Benchmark for C6H14F2MoN2O4 (C2/c)

Volume
- calculated, r²SCAN+rVV10: 9.08 Å³/atom
- experiment: 9.67 Å³/atom (173 K, diffraction)